First-principles data

At the DFT (r2SCAN) level, YAs2P3 (space group P21/m, no. 11) shows a formation energy per atom of -0.60 eV per atom.

At the hybrid DFT (HSE06) level, Cd4Al6O12Se (space group I-43m, no. 217) shows a calculated direct gap E_g^dir of 4.11 eV.

According to hybrid DFT (HSE06), CsBrCl4 (space group P-1) has a calculated direct gap E_g^dir of 3.85 eV.

According to an independent-particle absorption spectrum (r2SCAN+rVV10, shifted to HSE06's gap), Tl2SrCl4 (space group I4/mmm, no. 139) (gap: HSE06, wavelength: 589, thickness: 500) has a V-number of 23.0.

At the hybrid DFT (HSE06) level, Y2MgCBr4 (space group P-3m1, no. 164) shows a calculated E_gap of 1.63 eV.

According to DFT (PBEsol), Dy2AlSi2 (space group Immm, no. 71) has an isochoric thermal pressure coefficient γ_V at 300 K calculated with PBEsol of 2.92 MPa/K and a PBEsol magnitude of the mean linear thermal expansivity at T = 300 K of 10.4 ×10⁻⁶ K⁻¹.

At the DFT (r2SCAN) level, BaGa2Te4 (space group Cccm, no. 66) shows a ρ of 5.18 g/cc, an energy above the lowest-energy combination of other phases of -50 meV/atom and an E_coh of 3.35 eV per atom.

According to r2SCAN with spin-orbit coupling, Tl2ReNCl4 (space group P4mm, no. 99) has a CBM Rashba splitting parameter calculated with r²SCAN of 0.05 eV Å and a valley splitting at the valence band maximum (r2SCAN) of 0.000 meV.

As measured, Ho2O3 (Ia-3) has a volume of 14.80 Å³/atom (diffraction). According to DFT (r2SCAN), B-Ho2O3 has a V/N of 13.4 Å3/atom.

According to DFT (r2SCAN), MgGa3Ge (space group P4/nmm, no. 129) has a ρ of 5.39 g/cc, an energy above the lowest-energy combination of other phases of 159 meV/atom, an E_coh of 2.77 eV per atom and a total density of states (TDOS) at E_F of 0.35 per eV per atom.

At the r2SCAN, static, by perturbation theory level, RbHSO3 (space group R3m, no. 160) shows a powder-averaged static SHG coefficient of 0.37 pm/V and a largest static nonlinear optical coefficient d for parallel polarisations of 0.52 pm/V.

At the r2SCAN+rVV10 level, AcSbO (space group P4/nmm, no. 129) shows a V/N of 26.0 Å3/atom.

According to r2SCAN+rVV10, ordered SnSe0.5S0.5 (space group P4/mmm, no. 123) has a magnetic moment per atom of 0.00 μB/atom.

According to r2SCAN+rVV10, KTa3S6 (space group P-62m, no. 189) has a ρ of 5.53 g/cc, an energy above the lowest-energy combination of other phases of -17 meV/atom, an E_coh of 5.77 eV per atom and a total density of states (TDOS) at E_F of 0.44 per eV per atom.

According to PBEsol, at 300 K with vibrations, RbCuTe (space group P63/mmc, no. 194) has a PBEsol volume at 300 K including vibrational effects of 30.54 Å3/atom.

According to r2SCAN with spin-orbit coupling, hexagonal Rb3Bi (space group P63/mmc) has an E_inv (r2SCAN, negative for inverted bands) of -0.02 eV.

According to r2SCAN+rVV10, Li2AuI3 (space group P-42m) has a maximum Brillouin figure of merit n⁷p²/(ρv) of 1418.6 10⁻⁹ m² s/kg, a dn_avg/dP of 67.83 10⁻³ per GPa, a maximum stress-optic constant C of 59.35 per TPa and a maximum M_2 (longitudinal acoustic mode) of 193.5 10⁻¹⁵ s³/kg.

At the DFT (r2SCAN) level, WO3 (space group P63cm, no. 185) (remark: without LO-TO splitting) shows a highest-frequency Γ mode without LO–TO splitting of 1055 cm-1.

At the hybrid DFT (HSE06) level, Sr3GaN3 (space group P63/m, no. 176) shows a calculated direct gap E_g^dir of 1.53 eV.

According to r2SCAN+rVV10, YPtZn (space group Pnma) has a width of the spectral range with hyperbolic behavior of 0.00 eV, a C* of 4, a L* colour parameter of 76, a color coordinate a* of 2, a CIELAB b* of 3 and a minimum ħω_p over polarizations of 2.69 eV.

At the DFT (PBEsol) level, LiZnGa2 (space group P4/mmm, no. 123) shows a resistivity of a square wire of width 8 nm at 300 K of 14.7 μΩ·cm.

According to DFT (r2SCAN), K3VO4 (space group I-42m, no. 121) has a ρ of 2.40 g/cc, an energy above the lowest-energy combination of other phases of 71 meV/atom and an E_coh of 4.62 eV per atom.

According to DFT (r2SCAN), CuReN2 (space group P63/mmc) has a magnetic moment per atom of 0.00 μB/atom.

At the r2SCAN+rVV10, averaged at 300 K level, Pb(OH)I (space group Pnma, no. 62) shows an average effective mass of holes of 1.36 mₑ.

At the DFT (r2SCAN) level, LiPt2Al4 (space group R-3m) shows a calculated E_gap of 0.00 eV.

At the r2SCAN+rVV10 level, Rb2GeCl6 (space group Fm-3m) shows a frequency of the highest optical mode at q = 0 neglecting LO–TO splitting of 313 cm-1, a frequency of the most intense Raman mode in the 120–400 cm⁻¹ range of 313 cm-1, a dS/dΩ of the strongest Raman line within 120–400 cm⁻¹ of 434.6 10⁻⁹ per cm and steradian, a Raman efficiency summed over all non-longitudinal modes between 120 and 400 cm⁻¹ of 662.2 10⁻⁹ per cm and steradian and a peak area of the strongest Raman mode in the 120–400 cm⁻¹ region normalized to the area of the entire spectrum of 65 %.

At the DFT (r2SCAN) level, AuAlS2 (space group R-3m, no. 166) shows a maximum eigenvalue of the hole effective-mass tensor of 0.67 mₑ, a VB1–VB2 splitting at the VBM of 1.16 eV, a min[E_CB2(k) − E_CB1(k)] for k near the CBM of 1.83 eV, a minimum energy spacing between the highest and second-highest valence bands near the band edge of 0.06 eV, an abs(E_c↑ − E_c↓) of 0.00 eV and a depth of the highest opposite-spin valence state below the valence band maximum of 0.00 eV.

According to DFT (r2SCAN), K3NbO(HF2)F5 (space group C2/c, no. 15) has a magnetic moment per atom of 0.00 μB/atom.

According to DFT (PBEsol), KNaB2O4 (space group R32, no. 155) has a ρ of 2.41 g/cc.

At the r2SCAN+rVV10 level, KCu2TaS4 (space group Ama2, no. 40) shows an electron effective mass m* of 2.02 mₑ.

Experimentally, ZnAs2 (orthorhombic) has a density of 5.08 g/cm³. According to DFT (r2SCAN), ZnAs2 (space group I4122, no. 98) has a ρ of 5.55 g/cc, an energy above the lowest-energy combination of other phases of 82 meV/atom and an E_coh of 2.55 eV per atom.

According to optB88-vdW, SnAsBr (space group P-3m1, no. 164) has a formation energy per atom of -0.28 eV per atom.